First-principles data

Cr5Ga intermetallic in P-3m1, no. 164, (11-22) facet; r²SCAN; surface energy: 2.3 J/m²
ordered MgTe0.25Se0.5S0.25 in I-42m, no. 121; AFQMC on cohesion (against r2SCAN); correction by AFQMC to the cohesive energy: 0.02 eV per atom
Sc4AsS3 in I4/mmm; r2SCAN+rVV10; calculated band gap: 0.0 eV
GaTeCl in Pnnm, no. 58; optB86b-vdW; volume: 29 Å³ per atom [experimental value: volume = 28.80 Å³/atom (diffraction)]
calcium cobalt ruthenium boride Ca2CoRu3B4 in C2, no. 5; r²SCAN; volume: 14 Å³ per atom
VLuO3 perovskite; r2SCAN+U; bulk modulus: 204 GPa
pyrochlore Ru2In2O7; r²SCAN; energy of formation: -1.4 eV per atom
full-Heusler VFe2Si; PBEsol+DMFT at 600 K with a fixed double counting, paramagnetic; paramagnet's gap by DMFT: 0.0 eV; mass enhancement by DMFT: 1.86; electronic heat capacity coefficient γ by DMFT, per formula unit: 24.0 mJ/(mol K²); largest instantaneous local moment along one axis by DMFT: 1.76 μB; paramagnet's largest lasting local moment along one axis by DMFT: 0.59 μB
MgAs2O6 in P-31m, no. 162; HSE06; calculated least direct gap: 5.41 eV
TaAg2 in P6/mmm, (11-20) surface; r²SCAN; surface energy: 1.8 J/m²
Mn17Fe12 in I-43m; r²SCAN; bulk modulus: 95 GPa
vanadium tungsten oxide V2WO8 in Cm, no. 8; r2SCAN+U; volume: 13 Å³ per atom